First-principles data

Calculations on rhombohedral BaRaTe₂ [R-3m] with the RPA on the volume (on PBEsol's orbitals) yield a volume by the RPA of 44.71 Å³ per atom.
With r2SCAN+D4, we obtain for BiBr3 [Cmcm] a volume of 30 Å³ per atom. When BiBr3 (C2/m) is measured, the volume is 36.37 Å³/atom (diffraction).
With HSE06, we obtain for half-Heusler RuNbSb a computed band gap of 1.0 eV.
Calculations on Al3B5C [P-62m] with PBE yield a computed band gap of 0.0 eV.
With r2SCAN, we obtain for KLi2As [Pmmn] a formation energy of -0.7 eV per atom.
With r2SCAN, we obtain for tetragonal KRuO₃H [I4₁/amd] a magnetic moment of 0.0 μB per atom.
Calculations on monoclinic Rb₂CO₃ (rubidium carbonate) [C2/c] with PBE yield a magnetic moment of 0.0 μB per atom.
With HSE06, we obtain for monoclinic La₂I₂Br [C2/m] a computed least direct gap of 0.88 eV.
With r2SCAN+D4, we obtain for orthorhombic ScOF (scandium oxyfluoride) [Cmcm] a volume of 14 Å³ per atom. Experimentally, ScOF (P21/c) has a volume of 11.46 Å³/atom (diffraction).
Calculations on tetragonal Fe₂NiLi₃F₁₂ [I4₁md] with r2SCAN+U yield a largest atomic moment of 4.04 μB, a magnetisation of 0.06 T and a lead of parallel spins over the best other order of -30 meV per magnetic atom.
With r2SCAN, we obtain for hexagonal Ir₂RhB₃ [P6₃/mmc] a magnetic moment of 0.0 μB per atom.
Calculations on orthorhombic GaNaH₂ [Cmcm] with r2SCAN yield a formation energy of -0.2 eV per atom.
With r2SCAN, we obtain for tetragonal SrLiSF [P4/nmm] a formation energy of -2.8 eV per atom.
Calculations on cubic NiMg₃O₄ [Pm-3m] with r2SCAN+U yield a computed least direct gap of 4.30 eV.
Calculations on orthorhombic TaCl₄ (tantalum tetrachloride) [Immm] with PBE yield a volume of 32 Å³ per atom. In the lab, TaCl4 (C2/m) shows a volume of 24.57 Å³/atom (diffraction).
Calculations on orthorhombic Co₂NaTeO₆ [Fdd2] with r2SCAN+U yield a formation energy of -1.3 eV per atom.
With r2SCAN, we obtain for orthorhombic NiCu₄O₅ [Imm2] a formation energy of -0.8 eV per atom.
With r2SCAN linear response, Monte Carlo, we obtain for CsFeO2 [Fd-3m] a Néel temperature by linear response of 1153 K.
With r2SCAN+U, we obtain for trigonal MnTl₂F₆ [P-3m1] a volume of 16 Å³ per atom.
With r2SCAN, we obtain for tetragonal BiPd₆Pm [P4/mmm] (remark: 4f levels left out) a computed band gap of 0.0 eV.
With r2SCAN+U, we obtain for monoclinic CoMnO₄H [Pc] a volume of 8 Å³ per atom.
With r2SCAN+rVV10, we obtain for triclinic Ga₂LiBrCl₆ [P1] a volume of 26 Å³ per atom.
With PBE, we obtain for elpasolite GdNaCs₂F₆ a formation energy of -3.3 eV per atom.
With r2SCAN with spin-orbit coupling in second variation, we obtain for rhombohedral Cr₃GaZn₂Se₈ [R-3m] an orbital moment of the most magnetic atom in r2SCAN of -0.005 μB.
Calculations on cubic SnRhZrLi [F-43m] with r2SCAN yield a volume of 17 Å³ per atom.
Calculations on rhombohedral InNaS₂ [R-3m] with PBE yield a density of 3.88 g/cm³, an energy above competing phases of -52 meV/atom and a cohesive energy of 3.26 eV/atom.
With PBE, we obtain for hexagonal HgS (mercuric sulfide) [P6₂22] a magnetic moment of 0.0 μB per atom.
With r2SCAN, we obtain for tetragonal Pt₂FeTi [P4/mmm] a largest atomic moment of 2.86 μB, a magnetisation of 0.40 T, a size of the spin polarisation at Fermi level of 53 % and a lead of parallel spins over the best other order of 43 meV per magnetic atom.
With r2SCAN, we obtain for ScRh2Al [P4/mmm] a magnetic moment of 0.0 μB per atom.
Calculations on Ca2CrOsO6 [P21/c] with r2SCAN+rVV10 yield a magnetic moment of 0.0 μB per atom.
Calculations on monoclinic NaH₂AsO₄·H₂O [P2₁/m] with r2SCAN+rVV10 yield a density of 2.74 g/cm³, an energy above competing phases of -3 meV/atom and a cohesive energy of 3.88 eV/atom. Measurements on NaH2AsO4(H2O) (orthorhombic) find a density of 2.535 g/cm³.
With r2SCAN+D3, we obtain for monoclinic H₂O₂Cl₄ [P2₁] a computed least direct gap of 3.03 eV.